{"compound": "distrontium copper trioxide", "space_group": "Immm", "experimental value": "ordered moment = 0.06 μB (orthorhombic chain cuprate, single crystal, for Cu, muon spin rotation and neutron diffraction)", "method": "r²SCAN+U", "largest atomic moment [μB]": 0.53, "magnetisation [T]": 0.00, "lead of parallel spins over the best other order [meV per magnetic atom]": -175}
{"compound": "SnV3O9", "space_group": "Cc", "method": "r²SCAN+U", "remark": "the magnetic order is undecided", "largest atomic moment [μB]": 0.56, "magnetisation [T]": 0.06, "lead of parallel spins over the best other order [meV per magnetic atom]": 1}
{"compound": "CaV2O5", "space_group": "Pmmn", "method": "r²SCAN+U", "largest atomic moment [μB]": 0.71, "magnetisation [T]": 0.00, "lead of parallel spins over the best other order [meV per magnetic atom]": -15}
{"compound": "Ni2V8O15", "space_group": "C2/c", "method": "r²SCAN+U", "largest atomic moment [μB]": 1.63, "magnetisation [T]": 0.47, "size of the spin polarisation at Fermi level [%]": 100, "lead of parallel spins over the best other order [meV per magnetic atom]": -28}
{"compound": "BaMnP2O7", "space_group": "P2_1/c", "method": "r²SCAN+U", "largest atomic moment [μB]": 4.18, "magnetisation [T]": 0.00, "lead of parallel spins over the best other order [meV per magnetic atom]": -1}
{"compound": "Fe5Sn", "space_group": "P-3m1", "method": "DFT-r2SCAN", "largest atomic moment [μB]": 2.87, "magnetisation [T]": 1.93, "size of the spin polarisation at Fermi level [%]": 36, "lead of parallel spins over the best other order [meV per magnetic atom]": 70}
{"compound": "vanadium monoarsenide", "space_group": "Cmcm", "method": "DFT-r2SCAN", "largest atomic moment [μB]": 1.57, "magnetisation [T]": 0.00, "size of the spin polarisation at Fermi level [%]": 0.00, "lead of parallel spins over the best other order [meV per magnetic atom]": -90}
{"compound": "TmCo4B", "space_group": "P6/mmm", "method": "DFT-r2SCAN", "remark": "4f moments left out; the magnetic order is undecided", "largest atomic moment [μB]": 1.91, "magnetisation [T]": 0.73, "size of the spin polarisation at Fermi level [%]": 31}